We ran r2SCAN on tetragonal Ba1 Pb3 Pd1 (space group I4mm) and found that its phonon-limited resistivity at 300 K along the best direction in r2SCAN is 24.00 μΩ cm.

We ran r2SCAN on cubic Ge1 Li2 Pd1 (space group Fm-3m) and found that its formation energy is -0.38 eV/atom.

We ran r2SCAN on hexagonal B4 Ca1 Ta1 (space group P6/mmm) and found that its phonon-limited resistivity at 300 K along the best direction in r2SCAN is 15.10 μΩ cm, its ratio of the highest to the lowest resistivity by direction in r2SCAN is 2.24, its phonon-limited resistivity at 77 K by Ziman's formula in r2SCAN is 1.16 μΩ cm, its rise of the phonon-limited resistivity with temperature at 300 K in r2SCAN is 0.504 % per K, its Drude lifetime of the electrons at 300 K in r2SCAN is 12.6 fs and its plasma energy in r2SCAN is 4.58 eV.

We ran r2SCAN on tetragonal Br4 Pt1 Tl2 (space group I4/mmm) (gap: HSE06, wavelength: 589, thickness: 500) and found that its calculated Kane energy of the transition across the least direct gap is 0.00 eV.

When monoclinic As2 K1 Sn2 (space group C2/m) is calculated with r2SCAN, the density is 4.95 g/cm³, the cohesive energy is 2.98 eV/atom and the states at Fermi level is 0.325 per eV per atom.

When tetragonal C1 Ir1 Y1 (space group P4/mmm) is calculated with LDA, the formation energy is -0.48 eV/atom.

We ran self-consistent phonons (a learned potential corrected by r²SCAN, on DFT's structure as the potential relaxed it when warm) on tetragonal In2 Mg1 (space group I4/mmm) (temperature: 300) and found that its lowest static frequency in the superlattice at 300 K by SCPH in a potential corrected to r2SCAN is -20 cm⁻¹, its static frequency of the softest mode that doubles the cell at 300 K by SCPH in a potential corrected to r2SCAN is -20 cm⁻¹, its static frequency of the lowest optical mode at Γ at 300 K by SCPH in a potential corrected to r2SCAN is 27 cm⁻¹, its anharmonicity σ, with zero-point motion, at 300 K by SCPH in a potential corrected to r2SCAN is 0.50 and its anharmonicity σ, without zero-point motion, at 300 K by SCPH in a potential corrected to r2SCAN is 0.50.

We ran r2SCAN on trigonal C1 Ta1 V1 (space group P3m1) and found that its formation energy is -0.58 eV/atom.

When rhombohedral Ba1 O3 Pb2 (space group R-3m) is calculated with r2SCAN, the magnetic moment is 0.00 μB/atom.

We ran PBEsol on hexagonal N2 Sr1 Ta1 (space group P63/mmc) and found that its resistivity at 300 K is 38.8 μΩ cm.

When delafossite CuGaO2 (space group R-3m) is calculated with an optimally tuned hybrid (PBE-based), the tuned share of exact exchange at short range is 26.1 % and the spread of the Wannier function that it's tuned on is 0.97 Å².

When triclinic Ga2 Ge1 O5 (space group P-1) is calculated with an optimally tuned hybrid (PBE-based, with a spin-orbit correction), the calculated excess of the least direct gap over the band gap, by the optimally tuned hybrid is 0.08 eV.

We ran r2SCAN on rhombohedral perovskite LaGaO3 and found that its electronic permittivity by r2SCAN is 4.63.

We ran HSE06 on KIn(SeO3)2 (space group P-3) and found that its calculated band gap is 4.74 eV.

When SbPO4 (space group P21/m) is calculated with rev-vdW-DF2, the density is 4.38 g/cm³ and the energy above competing phases is -70 meV/atom. In experiments on it, the density is 4.45 g/cm³ (X-ray density).

We ran r2SCAN on monoclinic O1 S2 Sb2 (space group P21/m) and found that its density-of-states mass of the electrons is 0.95 mₑ, its electron mass in the lightest direction is 0.22 mₑ, its electron mass in the heaviest direction is 4.42 mₑ, its electrons' distance to the next band at their edge is 0.00 eV, its density-of-states mass of the holes is 0.58 mₑ and its hole mass in the lightest direction is 0.06 mₑ.

We ran r²SCAN+rVV10 on hexagonal Mg3 N1 Sb1 (space group P63/mmc) and found that its volume is 17.7 Å³/atom.

We ran PBEsol on orthorhombic Ru1 Si1 Tc2 V2 (space group Cmmm) and found that its formation energy is -0.52 eV/atom.

We ran r2SCAN on trigonal Ac1 Ga2 H1 (space group P3m1) and found that its volume is 19.6 Å³/atom.

When tetragonal Au1 Na1 O4 Sr2 (space group P4/mmm) is calculated with r2SCAN, the highest zone-centre line's slope with pressure is 5.95 cm⁻¹ per GPa, the highest zone-centre line's Grüneisen parameter is 0.81, the highest Raman-active line's slope with pressure is 5.95 cm⁻¹ per GPa, the least Grüneisen parameter of a zone-centre line above 50 cm⁻¹ is -3.16, the bulk modulus under hydrostatic pressure is 89 GPa and the highest vibration at Γ, without the longitudinal shift is 655 cm⁻¹.

We ran r²SCAN+rVV10 on orthorhombic Cs2 Hf1 Te3 (space group Cmcm) and found that its calculated band gap is 1.21 eV.

When Ca2H3Br (space group P-3m1) is calculated with r²SCAN+rVV10, the formation energy is -1.11 eV/atom.

We ran r2SCAN on hexagonal P1 Sb1 Zr2 (space group P63/mmc) and found that its phonon-limited resistivity at 300 K along the best direction in r2SCAN is 29.23 μΩ cm, its ratio of the highest to the lowest resistivity by direction in r2SCAN is 1.1, its phonon-limited resistivity at 77 K by Ziman's formula in r2SCAN is 3.96 μΩ cm, its rise of the phonon-limited resistivity with temperature at 300 K in r2SCAN is 0.38 % per K, its Drude lifetime of the electrons at 300 K is 25.7 fs and its plasma energy in r2SCAN is 2.51 eV.

When AuCu3-type ThSn3 (space group Pm-3m) is calculated with PBEsol, the volume is 25.8 Å³/atom. As measured, it has a volume of 26.31 Å³/atom (diffraction).